1. CsBi2Br7 in P-1, Pb substituting for Bi (site 2 of 2), 1 in 8: r2SCAN meta-GGA energy of substitution 0.67 eV
2. hexagonal La₃RhPt₂In₃ in P-62m: MACE-MPA-0 (machine-learned potential) bulk modulus B 82 GPa
3. monoclinic InGeTe₃ in P2₁/m: optB86b-vdW D(E) averaged from about 0.2 eV below to about 0.2 eV above E_F 0.360 states/eV per atom
4. trigonal Sc₃AsS₂ in P-3m1, (10-10) slab, slab thickness = 6.4 Å: r2SCAN+SOC work function φ 3.77 eV
5. monoclinic Ba₂CN₂BrI in Cm, neutral bromine monovacancy (V_Br), supercell size: 28 atoms: DFT (PBEsol) total spin moment m_s of the cell 1 μB, maximum atom-resolved spin moment 0.029 μB
6. CsCoF3 in P63/mmc, (11-20) surface, 12.5 Å film: DFT (PBEsol) total magnetic moment per atom 0.60 μ_B/atom
7. trigonal Mg₃Zn₃S₄Te₂ in P3m1, bromine dopant on a sulfur site (Br_S) (site 2 of 4), site fraction 1/12: HSE06 hybrid DFT calculated E_gap (HOMO-LUMO) 0.000 eV
8. cubic NbNiSn in F-43m, (110) slab, slab thickness = 6.3 Å: DFT (PBEsol) calculated bandgap energy 0.00 eV
9. cubic BaB₆ (barium hexaboride) in Pm-3m, neutral interstitial boron (Bᵢ), supercell size: 28 atoms: DFT (PBEsol) maximum change in position of a host atom 0.754 Å
10. monoclinic Co₂P₂O₇ (cobalt(II) pyrophosphate) in P2₁/c: r2SCAN meta-GGA (remark: not the ground state) maximum atom-resolved spin moment 2.655 μB
11. monoclinic Ba₂Si₃O₈ (dibarium trisilicate) in P2₁/c: DFT (PBEsol) average volume per atom 15.5 Å³ per atom [lab value: volume 15.64 Å³/atom (diffraction)]
12. tetragonal Sc₂Pt₉Zn in P4/mmm, neutral platinum monovacancy (V_Pt) (site 2 of 4), 24-atom cell, chemical potentials of the pure elements: DFT (PBEsol) defect formation energy 1.96 eV
13. Ti2InN in R-3m, (11-20) surface, 7.7 Å film: r2SCAN meta-GGA γ_surf 1.79 J m-2
14. cubic NbMnCoGa in F-43m, (110) slab, slab thickness = 8.3 Å: DFT-LDA D(E) averaged from about 0.2 eV below to about 0.2 eV above E_F 0.889 states/eV per atom, spin polarisation near the Fermi level -24.77 %, maximum atom-resolved spin moment 3.093 μB
15. trigonal Sn₂Ge₂S₃Se₅ in P3m1, aluminum dopant on a tin site (Al_Sn) (next to 6 Se), site fraction 1/6: rMS-RPBEl (remark: doubtful: it includes the strain energy of another functional's geometry) energy of substitution -0.90 eV
16. orthorhombic YScIn₂N₄ in Cmmm, phosphorus dopant on a nitrogen site (P_N) (next to 4 In, 1 Sc and 1 Y), site fraction 1/16: r2SCAN meta-GGA a 6.675 Å, unit-cell parameter b 9.624 Å, unit-cell edge length c 3.335 Å, mean distance between the dopant and its 6 nearest neighbours 2.543 Å, atomic volume change ΔΩ/Ω_0 4.231 %
17. Co3Si2Ge in P-3m1: RPA@PBEsol (remark: doubtful: it includes the strain energy of another functional's geometry) excess enthalpy over a mechanical mixture of Pm-3m CoSi and Pm-3m CoGe 18.18 meV/atom
18. 1T-niobium diselenide, vanadium dopant on a niobium site, site fraction 1/9: rVV10 (remark: doubtful) total spin moment m_s of the cell 1.986 μB
19. Pt6Ag5 in C2/m, (100) surface, 22.1 Å film: vdW-DF-C09 D(E) averaged from about 0.2 eV below to about 0.2 eV above E_F 0.758 states/eV per atom
20. ZrNi2Al5 in I4/mmm, (100) surface, 6.0 Å film: HSE06 hybrid DFT calculated bandgap energy 0.00 eV
21. cubic Au₃In₄ in I-43d, copper dopant on a gold site (Cu_Au), site fraction 1/12: PET-OMAD-S (machine-learned potential) energy of substitution 0.72 eV
22. Cu2CdGeSTe3 in Cm: r2SCAN+D3(BJ) calculated bandgap energy 0.23 eV
23. tetragonal Ti₂TaCo₃ in P4/mmm, (101) slab, slab thickness = 11.0 Å: EAM (force field) γ_surf 2.02 J m-2
24. Zr8Cu in I4/mmm: vdW-DF3-opt1 (remark: doubtful: it includes the strain energy of another functional's geometry) E_f 0.04 eV atom⁻¹
25. Ba3Al5 in P63/mmc, Ge substituting for Al (3-fold site), 1 in 20: WC D(E) averaged from about 0.4 eV below to about 0.4 eV above E_F 0.477 states/eV per atom
26. rhombohedral Mg₂Cd₂PdPtCu₆ in R3m: PET-OMat-S (machine-learned potential) E_f -0.24 eV atom⁻¹
27. hexagonal Hf₅ZrO₆ in P-6: DFT (PBEsol) E_f -2.69 eV atom⁻¹
28. cubic K₄Ba₄Hg₄Bi₃Sb in P-43m: SevenNet-l3i5 (machine-learned potential) average volume per atom 38.9 Å³ per atom
29. MgCdZnSe3 in Imm2, Al substituting for Zn, 1 in 5: HSE06 hybrid DFT (remark: doubtful: it includes the strain energy of another functional's geometry) energy of substitution 1.13 eV
30. tetragonal Ba₂Sr₂S₃O in I4/mmm: SG4 electron effective mass 0.43 m_0
31. NaCl-type neptunium antimonide, bismuth dopant on an antimony site (Bi_Sb), site fraction 1/16: r2SCAN meta-GGA (remark: doubtful: the cells may be in different spin or electronic states, so their differences needn't come from the stated change) D(E) averaged from about 0.4 eV below to about 0.4 eV above E_F 0.769 states/eV per atom, spin polarisation near the Fermi level 81.32 %, total spin moment m_s of the cell 62.9 μB, maximum atom-resolved spin moment 3.860 μB
32. tetragonal ScNi₂Ag in P4/mmm, lutetium dopant on a scandium site (Lu_Sc), 12.5% Lu doping: r2SCAN+rVV10 (remark: doubtful: differences from other cells or methods may come from unequal k-meshes, smearings or other settings) D(E) averaged from about 0.4 eV below to about 0.4 eV above E_F 0.388 states/eV per atom